| crystal | symmetry | case | expt. | functional | remark | result |
|---|---|---|---|---|---|---|
| 2H-barium cobaltite | - | - | ordered moment 0.53 μB (hexagonal, chains of face-sharing CoO6 octahedra, for Co, neutron powder diffraction) | r2SCAN meta-GGA | - | electronic density of states near the Fermi level (within about 0.4 eV) 0.378 states/eV per atom; spin polarization near the Fermi level -93.94 %; maximum local spin moment 0.796 μ_B |
| TiVSi4 | F222, No. 22 | - | - | DFT (PBE) | - | electronic density of states near the Fermi level (within about 0.4 eV) 0.365 states/eV per atom |
| C11b Hf2Cu | - | Zr_Hf, on 1 of 18 sublattice sites | - | r2SCAN meta-GGA | - | electronic density of states near the Fermi level (within about 0.4 eV) 0.550 states/eV per atom |
| alpha-Sn | Fd-3m | neutral F interstitial, 32-atom cell | - | DFT (PBE) | - | electronic density of states near the Fermi level (within about 0.4 eV) 0.138 states/eV per atom |
| YScCo4B4 | P4/mmm, No. 123 | La_Y, on 1 of 4 sublattice sites | - | r2SCAN+SOC | - | electronic density of states near the Fermi level (within about 0.4 eV) 0.404 states/eV per atom |
| Zr2CN | Pmmm, No. 47 | O_N, +3% biaxial strain in the (100) plane (cubic {110}), 1 in 8 substituted | - | DFT (PBE) | - | electronic density of states near the Fermi level (within about 0.4 eV) 0.268 states/eV per atom |
| ilmenite-type cobalt titanate | - | - | ordered moment 3.08 μB (ilmenite, for Co, 1.5 K, neutron powder diffraction) | DFT (PBEsol) | - | electronic density of states near the Fermi level (within about 0.4 eV) 0.501 states/eV per atom; spin polarization near the Fermi level -96.66 %; maximum local spin moment 2.490 μ_B |
| titanium disulfide | - | Al_Ti in a sheet, 25% Al substitution | - | SCAN | doubtful | electronic density of states near the Fermi level (within about 0.4 eV) 0.225 states/eV per atom |
| NiAs-type ScTe | P63/mmc | V substituting for Sc, under +1% of biaxial strain in the (0001) plane, 1 in 18 | - | DFT (PBEsol) | - | electronic density of states near the Fermi level (within about 0.4 eV) 0.754 states/eV per atom; spin polarization near the Fermi level 4.75 %; total spin moment m_s of the cell 2.904 μ_B; maximum local spin moment 2.358 μ_B |
| ordered Zr0.5Ti0.5SSe | P-3m1, No. 164 | - | - | DFT-LDA | - | electronic density of states near the Fermi level (within about 0.4 eV) 0.210 states/eV per atom |
| SrPd5 | P6/mmm, No. 191 | - | - | vdW-DF-cx | - | electronic density of states near the Fermi level (within about 0.4 eV) 0.799 states/eV per atom |
| Mg6SnPbO2 | I4/mmm, No. 139 | S_O, on 1 of 6 sublattice sites | - | r2SCAN+rVV10 | - | electronic density of states near the Fermi level (within about 0.4 eV) 0.107 states/eV per atom |
| AlAg3 | Pm-3m, No. 221 | - | - | PBE+D3(BJ)+SOC | - | electronic density of states near the Fermi level (within about 0.4 eV) 0.303 states/eV per atom |
| ordered Hf1.5Zr1.5AlN | Amm2, No. 38 | Ga_Al (site 1 of 2), 16.7% Ga substitution | - | DFT (PBEsol) | - | electronic density of states near the Fermi level (within about 0.4 eV) 0.539 states/eV per atom |
| B1 zirconium nitride | - | Pb_Zr, on 1 of 16 sublattice sites | - | WC | - | electronic density of states near the Fermi level (within about 0.4 eV) 0.302 states/eV per atom |
| CsAg4Se3 | P4/mmm, No. 123 | N_Se (4-fold site), on 1 of 12 sublattice sites | - | r2SCAN meta-GGA | - | electronic density of states near the Fermi level (within about 0.4 eV) 0.475 states/eV per atom |
| ordered Ba0.5Ca0.5NbO3 | P4mm, No. 99 | - | - | DFT (PBEsol) | - | electronic density of states near the Fermi level (within about 0.4 eV) 0.243 states/eV per atom |
| TaMoGeSi3 | P4mm, No. 99 | - | - | DFT (PBE) | - | electronic density of states near the Fermi level (within about 0.4 eV) 0.248 states/eV per atom |
| RuCuAl4 | P4/mmm, No. 123 | Ru_Cu⁰, calculated in a cell of 24 atoms | - | DFT (PBEsol) | - | electronic density of states near the Fermi level (within about 0.4 eV) 0.342 states/eV per atom |
| ZrWAlC | P-6m2, No. 187 | Ta_Zr, on 1 of 8 sublattice sites | - | LAK | - | electronic density of states near the Fermi level (within about 0.4 eV) 0.464 states/eV per atom |
| Si2CGe | P3m1, No. 156 | (0001) biaxial strain ε_∥ = +2%, ordered-cell indexing | - | DFT (PBEsol) | - | electronic density of states near the Fermi level (within about 0.4 eV) 0.138 states/eV per atom |
| ordered TaS0.5Se1.5 | P3m1, No. 156 | As_Se (site 3 of 3), on 1 of 12 sublattice sites | - | r2SCAN+D3(BJ) | doubtful | electronic density of states near the Fermi level (within about 0.4 eV) 0.597 states/eV per atom |
| ordered Hf0.75Zr0.25N | P4/mmm, No. 123 | O_N (next to 2 Hf and 4 Zr), on 1 of 16 sublattice sites | - | r2SCAN meta-GGA | - | electronic density of states near the Fermi level (within about 0.4 eV) 0.320 states/eV per atom |
| TiNbN2 | I41/amd, No. 141 | S_N, 12.5% S substitution | - | DFT (PBEsol) | - | electronic density of states near the Fermi level (within about 0.4 eV) 0.445 states/eV per atom |